First-principles data

With DFT-r2SCAN, we obtain for rock-salt GeSe (space group Fm-3m) a theoretical Eg of 0.00 eV. Experimentally, GeSe (Pnma) has a band gap of 1.0 eV (single crystal, optical absorption).

With HSE12s, we obtain for Sr2ZrTaO6 (space group Fm-3m) (-1% uniaxial strain along [110]) a theoretical Eg of 0.00 eV.

Calculations on CsZn4N2As (space group P4/mmm, no. 123) with DFT-PBEsol yield a density ρ of 6.027 g/cm3, an average nearest-neighbour interatomic distance of 2.312 Å, a unit-cell edge length a of 3.763 Å, a c lattice constant of 9.678 Å and a mean bond length between the N site and its 4 nearest neighbours of 2.078 Å.

With B3LYP, we obtain for BaSr2Cd3O6 (space group C2, no. 5) a theoretical Eg of 3.20 eV.